First-principles data

| Crystal | Space group | System | Theory | Remark | Theoretical band-gap energy [eV] | expt. |
|---|---|---|---|---|---|---|
| Sn3SiGe4 | Cm | at 1.5 GPa | r²SCAN | - | 0.00 | - |
| rhombohedral CBiO3 | R-3m | - | sX-LDA | - | 2.07 | - |
| Ca4Cd2SbAsBi2 | Cm | on the lattice of Ca4Zn2SbAsBi2 | r²SCAN | - | 0.55 | - |
| LuScS2BrCl | Pmm2 | - | r2SCANh | - | 3.12 | - |
| orthorhombic Mg2TeSe | Pmc21 | - | HSE | - | 3.09 | - |
| orthorhombic ZnCdTe2 | Pmn21 | - | r2SCAN+rVV10 | - | 1.51 | - |
| ZrAuLi2 | Pmm2 | - | HSEsol+SOC | - | 0.00 | - |
| monoclinic Cd3Hg3Se2Te3S | Cm | - | HSE12 | - | 0.87 | - |
| tetragonal Mo2Ge | P4/nmm | at the lattice parameters of Ti2Ge | GGA-PBEsol | - | 0.00 | - |
| CdI2-type SiS2 | - | +0.5% [11-20] uniaxial strain | HSE06+D3 | - | 2.22 | - |
| Ca3N2 | P63/mmc | - | SCAN | - | 1.03 | Ca3N2 (α, anti-bixbyite, Ia-3): band gap 1.55 eV |
| hexagonal KTlO2 | P63/mmc | at the lattice parameters of KInO2 | B1WC | - | 2.41 | - |
| Ba4Sn3O10 | I4/mmm | - | GGA-PBEsol | - | 1.54 | - |
| pyrite-type SiN2 | - | - | M05 | - | 7.28 | - |
| trigonal Zr4STe7 | P3m1 | - | HISS+SOC | doubtful: the gap is so narrow that the bands may be crossed or inverted | 0.13 | - |
| hexagonal diamond Si | - | (0001) biaxial strain, ε = -0.75% | CAM-B3LYP | - | 3.77 | unstrained Si (4-layer polytype, P63/mmc): band gap 1.2 eV (optical transmission) |